First-principles data

compound	symmetry	functional	volume [Å3/atom]	measured
orthorhombic SiS2	Ibam	r2SCAN+D3(BJ)	24.3	volume 24.65 Å³/atom (diffraction)
WNbTaC$_2$	P2/m, monoclinic	hybrid DFT (HSE06)	12.2	-